Simulation summary

Li2CoCl4 in Cmmm | r2SCAN+rVV10 | maximum local spin moment 2.583 μ_B; vs expt.: ordered moment 2.1 μB (for Co, 1.5 K, zero-field neutron powder diffraction)
Cs2NiO2 in I4/mmm, -2.4% biaxial strain parallel to (001) | GGA-PBEsol | maximum local spin moment 1.180 μ_B | energy relative to the unstrained structure 4.255 meV/atom | average in-plane stress (σxx + σyy)/2 (tensile > 0) -1.050 GPa
Mn2SeTe in P-6m2 | r²SCAN | maximum local spin moment 4.150 μ_B
BaMnSb2 in I-4m2, at 8 gigapascals | rev-vdW-DF2+U | maximum local spin moment 4.279 μ_B; vs expt.: BaMnSb2 (I4/mmm): ordered moment 3.95 μB (for Mn, at 4 K, by neutron diffraction, on a single crystal)
Na4IrO4 in I4/m, -1.2% uniaxial strain along [110] | GGA-PBE | maximum local spin moment 1.624 μ_B | energy relative to the unstrained structure 0.495 meV/atom | uniaxial stress (+ tensile, − compressive) -0.800 GPa
ScSbNi2O6 in R3 | r²SCAN | maximum local spin moment 1.650 μ_B; vs expt.: ordered moment 1.87 μB (for Ni, in a helical model with equal moments, at 1.7 K, by neutron diffraction, on a powder)
GdPtAl in Pnma | PBE+U | maximum local spin moment 6.930 μ_B
Ba2RuTaO6 in P4/mmm | r²SCAN | maximum local spin moment 0.816 μ_B
FeCl2 in C2/m | GGA-PBE (remark: not the ground state) | maximum local spin moment 3.368 μ_B; vs expt.: FeCl2 (hexagonal, R-3m): ordered moment 4.4 μB (for Fe, neutron diffraction)
CdMnTe2 in Cm | GGA-PBEsol | maximum local spin moment 4.115 μ_B
MgNi3Si2O8 in P-3m1 | PBE+U | maximum local spin moment 1.770 μ_B
CrOBr, sheet, under an in-plane biaxial strain of -3% | GGA-PBE | maximum local spin moment 2.558 μ_B
Rb2KCrO3 in P21/c | PBE+U | maximum local spin moment 2.840 μ_B
K2MnF4 in I4/mmm, +0.75% uniaxial strain along [110] | PBEsol+U | maximum local spin moment 4.626 μ_B; vs expt.: unstrained K2MnF4 (K2NiF4 type, I4/mmm): ordered moment 4.54 μB (single crystal, for Mn, 4.2 K, neutron scattering)
SrP2Cr2O8 in P1 | r²SCAN | maximum local spin moment 3.730 μ_B
CrVO2F4 in P31 | r²SCAN | maximum local spin moment 2.210 μ_B
AgCuCr2O4 in C2/m | r2SCAN0 | maximum local spin moment 2.914 μ_B
AgCrO2 in C2/m, -1% biaxial strain parallel to (100) | optB88-vdW | maximum local spin moment 2.555 μ_B
CrAl3O6 in R3 | GGA-PBE | maximum local spin moment 2.389 μ_B
ZnMnS2 in Cm | GGA-PBEsol | maximum local spin moment 3.991 μ_B
lambda-NdBO3, at 3 gigapascals | GGA-PBEsol | maximum local spin moment 2.828 μ_B
AgEuHfWO6 in F-43m, at the lattice parameters of NaEuHfWO6 | GGA-PBEsol | maximum local spin moment 6.710 μ_B
GeVP3 in Pnma | GGA-PBE | maximum local spin moment 1.720 μ_B
EuPt2S3 in P41212 | PBE+U | maximum local spin moment 6.740 μ_B
GdBiV2O8 in I-4m2 | r²SCAN | maximum local spin moment 6.894 μ_B
VAlO3 in Pnma | PBE+U | maximum local spin moment 1.949 μ_B
Sr4TiV2O10 in I4/mmm | r²SCAN | maximum local spin moment 0.980 μ_B
B20 MnGe | r2SCAN+rVV10 | maximum local spin moment 2.727 μ_B; vs expt.: ordered moment 1.81 μB (B20, for Mn, neutron powder diffraction)
SrMnO3 in P63/mmc, ferromagnetic (0001) planes stacked antiferromagnetically | GGA-PBE | maximum local spin moment 2.229 μ_B | energy relative to the FM-initialized state -233.8 meV per Mn atom; vs expt.: SrMnO3 (Pm-3m): ordered moment 2.6 μB (for Mn, 77 K, neutron diffraction)
BaBe2V2O8 in P-3m1 | PBE+U | maximum local spin moment 0.000 μ_B
PtV2Nb2O9 in Cmc21 | PBE+U | maximum local spin moment 1.880 μ_B
Sr3B2V3O12 in P-62m | PBE+U | maximum local spin moment 1.050 μ_B